Simulation summary

VFe2Ni3 (P4/mmm), +2.4% biaxial strain in the (001) plane by r2SCAN => average DOS within approximately ±0.2 eV of the Fermi level 0.700 states/eV per atom, spin polarization near EF -25.65 %, largest atomic spin magnetic moment 2.893 μB
AgAuNiSn (P3m1), at 10 GPa by HSE06 => average DOS within approximately ±0.2 eV of the Fermi level 0.269 states/eV per atom
cubic TiFe₄In (F4̄3m), (111) plane strained biaxially by +2.4% by LDA (remark: doubtful) => average DOS within approximately ±0.2 eV of the Fermi level 0.774 states/eV per atom, spin polarization near EF -5.55 %, largest atomic spin magnetic moment 1.644 μB, magnetocrystalline anisotropy energy (MAE, easy axis positive) -0.001 meV/atom, MAE density (easy axis if positive) -0.019 MJ/m³, orbital contribution to the magnetic moment of the most magnetic element 0.044 μB
tetragonal HfTaZr (I4mm) by r2SCAN => average DOS within approximately ±0.2 eV of the Fermi level 1.639 states/eV per atom, average Fermi velocity 3.417 10⁵ m/s
cubic Hf₃Sn (Pm3̄n) by HSE12s => average DOS within approximately ±0.2 eV of the Fermi level 0.931 states/eV per atom
trigonal Mo₂Ru (P3̄m1) by rVV10 => average DOS within approximately ±0.2 eV of the Fermi level 1.211 states/eV per atom
Ca3Ag4In2 (C2/m), +2.4% uniaxial strain along [100] by PBEsol => average DOS within approximately ±0.2 eV of the Fermi level 0.585 states/eV per atom, strain energy per atom 1.574 meV/atom, uniaxial stress σ (positive in tension) 0.692 GPa
monoclinic Mn₂Pd₃Ni (C2/m), -0.8% uniaxial strain parallel to [010] by AM05 => average DOS within approximately ±0.2 eV of the Fermi level 0.688 states/eV per atom, spin polarization near EF -31.15 %, largest atomic spin magnetic moment 3.936 μB
Co5NiCu (I4mm) by TM => average DOS within approximately ±0.2 eV of the Fermi level 0.937 states/eV per atom, spin polarization near EF -69.56 %, largest atomic spin magnetic moment 1.732 μB
CsCl-type CoGa, (111) plane strained biaxially by +1.5% by AM05 => average DOS within approximately ±0.2 eV of the Fermi level 0.721 states/eV per atom, average Fermi velocity 2.626 10⁵ m/s, strain energy per atom 6.436 meV/atom, average in-plane stress (tensile positive) 5.866 GPa
tetragonal Sn₂SeTe (P4/mmm), using the Ge₂SeTe cell parameters by PBEsol => average DOS within approximately ±0.2 eV of the Fermi level 0.167 states/eV per atom, average Fermi velocity 5.270 10⁵ m/s
orthorhombic Zr₂CoNi (Amm2), -3% strain along the [001] axis, no transverse cell relaxation by vdW-DF3-opt1 => average DOS within approximately ±0.2 eV of the Fermi level 0.822 states/eV per atom, average Fermi velocity 3.166 10⁵ m/s
L12 LaSn₃ (Pm3̄m) by PBEsol => average DOS within approximately ±0.2 eV of the Fermi level 0.653 states/eV per atom, average Fermi velocity 6.268 10⁵ m/s, G_Hill 32.13 GPa, E_VRH 82.43 GPa, second-order elastic constant C11 92.62 GPa, second-order elastic constant C12 48.44 GPa; vs experiment: Young's modulus = 64 GPa (nanoindentation), C11 = 70.5 GPa (295 K, inelastic neutron scattering), C12 = 42 GPa (295 K, inelastic neutron scattering)
TiRu3 (I4/mmm) by r2SCAN => average DOS within approximately ±0.2 eV of the Fermi level 1.156 states/eV per atom, average Fermi velocity 3.518 10⁵ m/s, G_Hill 97.12 GPa, E_VRH 259.7 GPa, second-order elastic constant C11 333.0 GPa, second-order elastic constant C12 255.0 GPa
hexagonal V₃N (P6̄m2), using the Mn₃N cell parameters by LDA => average DOS within approximately ±0.2 eV of the Fermi level 1.133 states/eV per atom, average Fermi velocity 2.171 10⁵ m/s
monoclinic Pd₂Ni₃In₂ (C2/m), +3% shear, axes [100] and [010] by r2SCAN+SOC => average DOS within approximately ±0.2 eV of the Fermi level 0.677 states/eV per atom